First-principles data

stannite Cu2ZnGeS4 (I-42m) | r²SCAN+D3(BJ)-ATM | volume 18.3 Å³/atom
Ba2ScSbO6 (Fm-3m, cubic) | vdW-DF3-opt1 | volume 13.9 Å³/atom
1T-HfS2 (P-3m1, trigonal), +2.4% strain applied along the [1-100] axis | r²SCAN+rVV10 | volume 22.6 Å³/atom
Co2B (I4/mcm, tetragonal) | MACE-MPA-0 (machine-learned potential) | volume 8.6 Å³/atom; vs lab value: volume = 8.85 Å³/atom (diffraction)
ScZrV2As2 (I4mm, tetragonal) | GGA-PBEsol | volume 16.1 Å³/atom
PdNi2AgCu2 (Cmmm, orthorhombic) | HSE (remark: doubtful) | volume 16.1 Å³/atom
K2AcSbTe4 (P2/m) | PET-OMat-S (machine-learned potential) | volume 39.6 Å³/atom
B2 YIn (Pm-3m) | GGA-PBEsol | volume 25.5 Å³/atom; vs lab value: volume = 27.65 Å³/atom (diffraction)
chalcopyrite ZnGeP2 (I-42d), -0.5% biaxial strain in the (110) plane | DFT-LDA | volume 19.0 Å³/atom; vs lab value: unstrained ZnGeP2 (I-42d): volume = 20.05 Å³/atom (diffraction)
Ba2Ir2RhAuB4 (C222) | GGA-PBEsol | volume 17.2 Å³/atom
CsAuF6 (R-3m), -0.5% biaxial strain in the (0001) plane | HSE | volume 19.6 Å³/atom
Ta3MoAsP3 (Amm2, orthorhombic) | PET-OMAD-S (machine-learned potential) | volume 15.5 Å³/atom